With DFT-HSE06, we obtain for B3As2Sb [Imm2] a theoretical bandgap of 1.4 eV.

Calculations on PdNi2S4 [Cmmm] (at 6 GPa) with DFT-HSE06 yield a softest optical mode frequency at q = 0 (negative if unstable) of -169.5 cm⁻¹.

Calculations on Zn3Be2Se4Te [R3m] with PET-MAD-S 1.6 (machine-learned potential) yield a volume of 22 A^3/atom.

Calculations on CaRh3GaGe [P-6m2] with N12 yield a N(E) within ~0.2 eV of E_F of 0.477 states/eV per atom.

Calculations on Al2O3 (alumina) [Cmc21] (+1% biaxial strain in the (001) plane) with rigid-ion Morse (force field) yield a volume of 12 A^3/atom. Measurements on unstrained Al2O3 (R-3c) find a volume of 8.47 Å³/atom (diffraction).

With DFT-PBEsol, we obtain for ordered Zn0.25Cd0.75SbP [P1] a volume of 25 A^3/atom.

With r²SCAN+rVV10, we obtain for IrPdGe2 [Pmc21] a volume of 16 A^3/atom.

With MS-PBEl, we obtain for Lu2YMgO [P4/mmm] a theoretical bandgap of 0.0 eV.